Simulation summary

| Compound | Symmetry | Case | measured | Functional | Result |
|---|---|---|---|---|---|
| Kr | Fm-3m | ε_biax = +3% in the (111) plane | unstrained Kr (fcc, Fm-3m): a = 5.81 Å; unstrained Kr (solid, Fm-3m): density = 3.09 g/cm³ (solid, cryogenic) | HSE06+D3 | length of lattice vector a 6.113 Å; ρ_calc 2.439 g/cc; average nearest-neighbor distance ⟨d_NN⟩ 4.264 Å; minimum first-shell coordination distance d_min of Kr 4.264 Å; maximum first-shell Kr–neighbour separation r_max 4.380 Å |
| In5AlP2As4 | P4mm | - | - | GGA-PBEsol | length of lattice vector a 3.913 Å; c-axis length 16.65 Å; ρ_calc 6.273 g/cc; average nearest-neighbor distance ⟨d_NN⟩ 2.688 Å; minimum first-shell coordination distance d_min of Al 2.545 Å; maximum first-shell Al–neighbour separation r_max 2.767 Å |
| Ge2Sn3C3 | Pm | - | - | r²SCAN | length of lattice vector a 5.329 Å; b-axis length 3.671 Å; c-axis length 7.317 Å; ρ_calc 6.234 g/cc; average nearest-neighbor distance ⟨d_NN⟩ 1.972 Å; interaxial angle β in the conventional cell 90.38 degrees |
| W2S3 | P2_1/m | - | - | r²SCAN | length of lattice vector a 6.127 Å; b-axis length 3.214 Å; c-axis length 8.682 Å; ρ_calc 9.239 g/cc; average nearest-neighbor distance ⟨d_NN⟩ 2.399 Å; interaxial angle β in the conventional cell 102.8 degrees |
| TaNbW2Co8 | P3m1 | -1.5% uniaxial strain along [1-100] | - | r²SCAN | length of lattice vector a 4.626 Å; c-axis length 7.662 Å; ρ_calc 12.89 g/cc; average nearest-neighbor distance ⟨d_NN⟩ 2.435 Å; minimum first-shell coordination distance d_min of Ta 2.700 Å; maximum first-shell Ta–neighbour separation r_max 2.892 Å |
| ScVO3 | Pnma | - | a = 5.401, b = 7.501, c = 5.071 Å (295 K, on the paper's own axes) | HSE | length of lattice vector a 5.431 Å; b-axis length 7.443 Å; c-axis length 5.048 Å; ρ_calc 4.683 g/cc; average nearest-neighbor distance ⟨d_NN⟩ 1.982 Å; minimum first-shell coordination distance d_min of O 1.942 Å |
| Mn3B4 | Immm | - | a = 2.96, b = 3.032, c = 12.86 Å (diffraction, on the paper's own axes), density = 6.12 g/cm³ | GGA-PBEsol | length of lattice vector a 2.932 Å; b-axis length 2.939 Å; c-axis length 12.63 Å; ρ_calc 6.349 g/cc; average nearest-neighbor distance ⟨d_NN⟩ 1.908 Å; minimum first-shell coordination distance d_min of B 1.705 Å |
| chalcopyrite AgAlSe2 | - | - | a = 5.95, c = 10.71 Å (experiment), density = 5.07 g/cm³ (chalcopyrite, X-ray) | GGA-PBEsol | length of lattice vector a 5.908 Å; c-axis length 11.04 Å; ρ_calc 5.049 g/cc; average nearest-neighbor distance ⟨d_NN⟩ 2.455 Å |
| C8H7BrO2 | P-1 | ε_biax = -1% in the (001) plane | C8H7BrO2 (P-1): a = 7.11, b = 7.747, c = 7.835 Å (single crystal, 173 K, single-crystal X-ray diffraction, on the paper's own axes) | r2SCAN+D3(BJ) | length of lattice vector a 7.006 Å; b-axis length 7.576 Å; c-axis length 7.823 Å; ρ_calc 1.927 g/cc; average nearest-neighbor distance ⟨d_NN⟩ 1.186 Å; minimum first-shell coordination distance d_min of C 1.081 Å |
| Hf3ZrO8 | I-42m | -1% biaxial strain in the (001) plane | - | r²SCAN | length of lattice vector a 5.016 Å; c-axis length 10.47 Å; ρ_calc 9.516 g/cc; average nearest-neighbor distance ⟨d_NN⟩ 2.050 Å; minimum first-shell coordination distance d_min of Zr 2.062 Å; maximum first-shell Zr–neighbour separation r_max 2.062 Å |
| C4H8N10O8 | P-1 | pressurized to 2 GPa | C4H8N10O8 (P-1): a = 5.769, b = 7.321, c = 8.406 Å (single crystal, 296 K, single-crystal X-ray diffraction, on the paper's own axes) | r2SCAN+D3(BJ) | length of lattice vector a 5.653 Å; b-axis length 7.075 Å; c-axis length 7.769 Å; ρ_calc 2.059 g/cc; average nearest-neighbor distance ⟨d_NN⟩ 1.196 Å; minimum first-shell coordination distance d_min of C 1.311 Å |
| KAuCl4 | P2_1/c | under uniaxial strain of +1.6% in the [010] direction | KAuCl4 (P21/c): a = 8.619, b = 6.35, c = 12.169 Å (178 K, X-ray diffraction, on the paper's own axes); unstrained KAuCl4 (monoclinic, P21/c): density = 3.75 g/cm³ | r²SCAN | length of lattice vector a 8.667 Å; b-axis length 6.488 Å; c-axis length 12.20 Å; ρ_calc 3.679 g/cc; average nearest-neighbor distance ⟨d_NN⟩ 2.447 Å; minimum first-shell coordination distance d_min of K 3.174 Å |
| Ta3Cr2Mo4 | P-3m1 | under uniaxial strain of +1.5% in the [1-100] direction | - | r²SCAN | length of lattice vector a 4.492 Å; c-axis length 8.077 Å; ρ_calc 12.25 g/cc; average nearest-neighbor distance ⟨d_NN⟩ 2.654 Å; minimum first-shell coordination distance d_min of Ta 2.674 Å; maximum first-shell Ta–neighbour separation r_max 2.776 Å |
| Sr4Ca4Mg3Ag | P1 | - | - | r²SCAN | length of lattice vector a 7.027 Å; b-axis length 8.148 Å; c-axis length 9.418 Å; ρ_calc 2.399 g/cc; average nearest-neighbor distance ⟨d_NN⟩ 3.246 Å; minimum first-shell coordination distance d_min of Mg 2.865 Å |
| Sc4P2SbAsO16 | Immm | under uniaxial strain of +1.2% in the [010] direction | - | r²SCAN | length of lattice vector a 6.363 Å; b-axis length 6.758 Å; c-axis length 11.69 Å; ρ_calc 4.587 g/cc; average nearest-neighbor distance ⟨d_NN⟩ 1.813 Å; minimum first-shell coordination distance d_min of Sb 1.898 Å |
| Sr3Mg2Cu2As4 | P-3m1 | - | - | HSE | length of lattice vector a 4.348 Å; c-axis length 15.99 Å; ρ_calc 4.681 g/cc; average nearest-neighbor distance ⟨d_NN⟩ 2.753 Å |
| TiW5Ge2 | P-4m2 | pressurized to 12 GPa | - | r²SCAN | length of lattice vector a 4.925 Å; c-axis length 4.829 Å; ρ_calc 15.77 g/cc; average nearest-neighbor distance ⟨d_NN⟩ 2.505 Å; first-shell ⟨d⟩ at the W site 2.827 Å |
| Co4NiVS8 | R3m | - | - | r²SCAN | length of lattice vector a 6.795 Å; c-axis length 15.80 Å; ρ_calc 4.745 g/cc; average nearest-neighbor distance ⟨d_NN⟩ 2.196 Å; minimum first-shell coordination distance d_min of Ni 2.111 Å; maximum first-shell Ni–neighbour separation r_max 2.151 Å |
| CaWO4 | I41/a | - | a = 5.243, c = 11.376 Å (scheelite, single crystal, single-crystal X-ray diffraction), density = 6.1 g/cm³ (scheelite, synthetic) | r²SCAN | length of lattice vector a 5.258 Å; c-axis length 11.36 Å; ρ_calc 6.089 g/cc; average nearest-neighbor distance ⟨d_NN⟩ 1.906 Å; minimum first-shell coordination distance d_min of O 1.799 Å; maximum first-shell O–neighbour separation r_max 1.799 Å |
| Hg4SSe2Te | R3m | ε_biax = +1.5% in the (10-10) plane | - | r²SCAN | length of lattice vector a 4.362 Å; c-axis length 43.84 Å; ρ_calc 7.606 g/cc; average nearest-neighbor distance ⟨d_NN⟩ 2.667 Å; maximum first-shell Te–neighbour separation r_max 2.851 Å; out-of-plane strain normal to (10-10) -1.711 % |
| Mg8Cu5AuGe2 | C2/m | pressurized to 8 GPa | - | r²SCAN | length of lattice vector a 14.62 Å; b-axis length 4.357 Å; c-axis length 7.562 Å; ρ_calc 5.974 g/cc; average nearest-neighbor distance ⟨d_NN⟩ 2.640 Å; minimum first-shell coordination distance d_min of Au 2.687 Å |
| NiIn5 | I4/mcm | ε_biax = -1.5% in the (001) plane | - | r²SCAN | length of lattice vector a 6.916 Å; c-axis length 11.02 Å; ρ_calc 7.971 g/cc; average nearest-neighbor distance ⟨d_NN⟩ 2.829 Å; minimum first-shell coordination distance d_min of Ni 2.756 Å; maximum first-shell Ni–neighbour separation r_max 2.866 Å |
| MoCrSb4 | Cm | - | - | r²SCAN | length of lattice vector a 10.12 Å; b-axis length 3.712 Å; c-axis length 8.174 Å; ρ_calc 8.039 g/cc; average nearest-neighbor distance ⟨d_NN⟩ 2.795 Å; interaxial angle β in the conventional cell 121.3 degrees |
| Ti3Te4 | R-3 | ε_biax = +1% in the (0001) plane | - | r²SCAN | length of lattice vector a 10.88 Å; c-axis length 11.89 Å; ρ_calc 5.346 g/cc; average nearest-neighbor distance ⟨d_NN⟩ 2.713 Å; minimum first-shell coordination distance d_min of Te 2.709 Å; maximum first-shell Te–neighbour separation r_max 2.885 Å |